Calculated properties

Calculations on CoMn₂Ni₉ [No. 123] with AM05+SOC yield a density of states within about 0.4 eV of the Fermi energy of 1.184 states/eV per atom, a maximum spin magnetic moment on a single atom of 3.274 μ_B and a maximum on-site orbital magnetic moment (absolute value) of 0.086 μ_B. With PET-OMat-S (machine-learned potential), we obtain for AgSr₂Tl [No. 11] (remark: doubtful: it relaxed to a cell whose proportions differ from the given one's by over 8%) an E_f of -0.3 eV atom⁻¹. With r²SCAN, we obtain for tin [No. 194] a nearest-neighbor distance averaged over all atoms of 2.838 Å, a unit cell dimension a of 4.635 Å, a c of 15.20 Å and a mean Sn-site bond distance (CN = 4) of 2.842 Å. Calculations on tantalum arsenide [No. 63] with r²SCAN yield a ρ of 12.51 g/cm^3, a nearest-neighbor distance averaged over all atoms of 2.607 Å, a unit cell dimension a of 3.477 Å, a b lattice parameter of 9.304 Å, a c of 12.59 Å and a mean distance between the Ta site and its first-shell neighbors of 2.689 Å. With r2SCAN+SOC, we obtain for infinite-layer LaNiO₂ (pressure: 15 GPa) a net magnetization of 0.2 μB per atom. With r²SCAN, we obtain for AlNaSe₄Si [No. 82] a mean atomic volume of 26 Å³ per atom. With PBEsol, we obtain for Co₂FeSi [No. 221] a mean atomic volume of 11 Å³ per atom. Calculations on NaS₂Sc [No. 166] (+3% axial strain along [112̄0] at fixed cross-section) with GW (G0W0 from HSE06) yield a calculated band gap of 3.7 eV. With HSE06, we obtain for AsBiPbS₅ [No. 2] an E_f of -0.3 eV atom⁻¹. With HSE06+D3, we obtain for B₄CCl₆O [No. 160] (pressure: 1 GPa) a mean atomic volume of 21 Å³ per atom. In the lab, B4CCl6O (R3m) at ambient pressure shows a volume of 22.69 Å³/atom (292 K, diffraction). With B1WC, we obtain for Hf₄S₇Se₃Sn [No. 156] (+2.4% [112̄0] uniaxial strain) a calculated band gap of 1.3 eV. Calculations on CdPt₅Si [No. 123] with HSE06 yield an elastic stiffness constant C33 of 287.0 GPa, an elastic stiffness constant C44 of 66.71 GPa, a ν_VRH of 0.357, an aggregate compressional wave velocity V_P of 4.223 km s⁻¹, a v_t (polycrystal) of 1.990 km s⁻¹ and a Debye temperature from elastic constants of 265.8 K. With r²SCAN, we obtain for Ge₃U [No. 221] a density of states within about 0.4 eV of the Fermi energy of 0.905 states/eV per atom and an ω_max(Γ) of the simulation cell of 195.2 cm-1. With PBEsol, we obtain for Al₅GaInP₇ [No. 160] a v_t (polycrystal) of 3.816 km s⁻¹ and a Debye temperature from elastic constants of 458.0 K. With HSE06, we obtain for FeMn₄Ni₄Pt [No. 99] ((001) plane strained biaxially by +1.6%, remaining dimensions unchanged) a calculated band gap of 0.0 eV. With SCAN, we obtain for Pb₂Si₃Sn₃ [No. 156] (remark: doubtful: it includes the strain energy of another functional's geometry) an E_f of 0.3 eV atom⁻¹. With r²SCAN, we obtain for TaV₆ [No. 139] a calculated band gap of 0.0 eV. Calculations on Ge₂H₆O₂Te [No. 63] with PBEsol+D3(BJ) yield a calculated band gap of 2.3 eV. Calculations on CoIrNb₂Pt₈ [No. 115] with r²SCAN yield a ρ of 16.96 g/cm^3, a nearest-neighbor distance averaged over all atoms of 2.684 Å, a unit cell dimension a of 5.147 Å, a c of 7.383 Å and a mean Pt-site bond distance (CN = 6) of 2.586 Å. With BLYP, we obtain for BaAg2SnSe4 [I-4] (remark: doubtful: it includes the strain energy of another functional's geometry) an energy relative to the I4̄2m ordering of 130.5 meV per atom. Calculations on Co₂Cu₃Mo₃ [No. 155] (in the Mo₃Ir₂Cu₃ lattice) with optB88-vdW yield a density of states within about 0.2 eV of the Fermi energy of 0.932 states/eV per atom, a DOS spin polarization near E_F of -1.99 % and a maximum spin magnetic moment on a single atom of 0.495 μ_B. Calculations on Al₃Co₂Cu₃ [No. 47] with PET-OMat-S (machine-learned potential) (remark: without LO-TO splitting) yield a highest phonon wavenumber at q = 0 (without LO–TO splitting) of 319 cm-1. Calculations on Br₂Cl₂MgRb₂ [No. 139] (in the Cs₂MgBr₂Cl₂ lattice) with DD-RSH-CAM yield a calculated smallest direct gap of 7.471 eV. With r2SCAN+rVV10, we obtain for CFeGaLu₂ [No. 123] a mean atomic volume of 16 Å³ per atom. With HISS, we obtain for C₁₀H₈N₂S [No. 2] (pressure: 4.5 GPa) a calculated band gap of 4.1 eV. Calculations on LiZrCoSi [F-43m] (on the lattice of LiZrIrSi) with HSE06 yield an average electron effective mass of 1.08 m0. Calculations on KO₃Ru [No. 14] ((001) biaxial strain, ε = -0.5%) with HSE06 yield a unit cell dimension a of 7.229 Å, a b lattice parameter of 5.420 Å, a c of 11.58 Å, a ρ of 3.118 g/cm^3, a nearest-neighbor distance averaged over all atoms of 1.956 Å and a smallest first-neighbour distance of oxygen of 1.714 Å. With PBEsol, we obtain for Al₄InN₁₂Sc₆Y [No. 8] a calculated smallest direct gap of 2.495 eV. With PBEsol, we obtain for Ag₄O₅Te [No. 79] a mean atomic volume of 13 Å³ per atom. Calculations on CaInSn [No. 194] (pressure: 0.5 GPa) with PBEsol+D3(BJ)+SOC (remark: doubtful) yield a density of states within about 0.2 eV of the Fermi energy of 0.359 states/eV per atom. Calculations on Be₂Cd₃Se₃Te₂ [No. 160] with HSE06 yield a calculated smallest direct gap of 1.210 eV. With rVV10, we obtain for Se₇TeTi₄ [No. 156] a calculated band gap of 0.0 eV.